1. Bi₃S₅ [C2/m]: r2SCAN+rVV10 volume 26 A^3/atom
2. alpha-PbO2-type MnF₂: r2SCAN+U+rVV10 volume 13 A^3/atom [measured: MnF2 (P42/mnm): volume 13.10 Å³/atom (diffraction)]
3. Al₅Sb₄P [Cc]: r2SCAN+rVV10 volume 27 A^3/atom
4. La₂Fe₃Sn₅ [C2/m]: DFT (r2SCAN) volume 23 A^3/atom
5. AgPtSe₂ [C2/m]: r2SCAN+rVV10 volume 20 A^3/atom
6. GaGeTe [R3̄m]: r2SCAN+rVV10 volume 28 A^3/atom
7. CrAg [P4/nmm]: DFT (r2SCAN) volume 16 A^3/atom
8. Ti₅Ru₇Sb₃ [R3m]: DFT (r2SCAN) volume 16 A^3/atom
9. Ni2Sb2Te5 [P-3m1]: r2SCAN+rVV10 volume 26 A^3/atom
10. Co₆Ni₄Pd₃Cu₁₁ [I4/mmm]: DFT (r2SCAN) volume 12 A^3/atom
11. MnIrGe [P63/mmc]: r2SCAN+rVV10 volume 14 A^3/atom
12. SrCdHf₂O₆ [Cmcm]: DFT (r2SCAN) volume 13 A^3/atom
13. Ba₂V₃(PF₆)F₁₈ [R32]: hybrid DFT (HSE06) volume 29 A^3/atom
14. Na₃LiFe₄O₁₂ [R3]: DFT (r2SCAN) volume 11 A^3/atom
15. La2YRhO6 [C2/c]: DFT (r2SCAN) volume 15 A^3/atom
16. antiperovskite Mn₃AgN [Pm3̄m]: DFT (r2SCAN) volume 13 A^3/atom [measured: volume 12.99 Å³/atom (diffraction)]
17. ZnHfO₃ [Pc]: DFT (r2SCAN) volume 11 A^3/atom
18. LiV₂S₄ [P3̄m1], treated as non-magnetic: DFT (r2SCAN) volume 16 A^3/atom
19. FeCuAsI [P4/nmm]: r2SCAN+rVV10 volume 21 A^3/atom
20. BiGeSe₃ [R3̄], treated as non-magnetic: r2SCAN+rVV10 volume 28 A^3/atom
21. Fr4SnTe4 [I-42m]: r2SCAN+rVV10 volume 52 A^3/atom
22. MoMn3As3 [C2/m]: r2SCAN+rVV10 volume 17 A^3/atom
23. P₄O₄Te₂ [I4̄]: r2SCAN+rVV10 volume 22 A^3/atom
24. Ba₃Sm₂O₆ [R3̄c]: r2SCANh volume 19 A^3/atom
25. Nb₇C₂ [C2/m]: DFT (r2SCAN) volume 15 A^3/atom
26. YFeRhGe2 [P4/nmm]: DFT (r2SCAN) volume 17 A^3/atom
27. FeCr₂O₆ [P4₂/mnm]: r2SCAN+U volume 10 A^3/atom
28. Rh₂Al₂Bi [P3m1]: r2SCAN+rVV10 volume 18 A^3/atom
29. MnBr₂ [R3̄m]: r2SCAN+U+rVV10 volume 27 A^3/atom
30. NaF [P6₃/mmc]: DFT (r2SCAN) volume 15 A^3/atom [measured: NaF (Fm-3m): volume 12.49 Å³/atom (341 K, diffraction)]
31. ZnMo₂O₅ [Immm]: DFT (r2SCAN) volume 10 A^3/atom
32. Pd₄Te₃ [I4̄3d]: DFT (r2SCAN) volume 20 A^3/atom